First-principles data

rock-salt NbC (Fm-3m)
functional: GGA-PBE
electronic density of states near the Fermi level (within about 0.2 eV): 0.373 states/eV per atom
⟨vF⟩: 7.997 10⁵ m/s
Voigt–Reuss–Hill shear modulus: 200.9 GPa
aggregate Young's modulus Y (VRH): 493.2 GPa
C11: 660.7 GPa
C12: 122.0 GPa
experimental value: shear modulus 198 GPa (room-temperature experiment of Brown et al. 1966), Young's modulus 429 GPa (polycrystal, 300 K, nanoindentation), C11 620 GPa (rock salt, single crystal), C12 200 GPa (rock salt, single crystal)

InGa2Bi3 (P3m1), +1.6% biaxial strain in the (0001) plane, other dimensions held
functional: GGA-PBE
calculated E_gap: 0.00 eV

rock-salt ScS (Fm-3m)
functional: GGA-PBEsol
a: 5.145 angstrom
theoretical density: 3.756 g/cm³
average nearest-neighbor distance ⟨dNN⟩: 2.572 angstrom
experimental value: a = 5.192 Å (Guinier powder X-ray diffraction), density 3.66 g/cm³ (x-ray)

hexagonal ordered AlSe0.5S0.5 (P-6m2, No. 187)
functional: PBE+D3(BJ)
remark: without LO-TO splitting
highest optical phonon frequency at Γ: 483 cm⁻¹